Computed values

crystal; symmetry; theory; volume [Å³/atom]; expt.
Ca2CoO3; Immm; PBEsol; 12; Ca2CoO3 (Cm): volume = 19.71 Å³/atom (diffraction)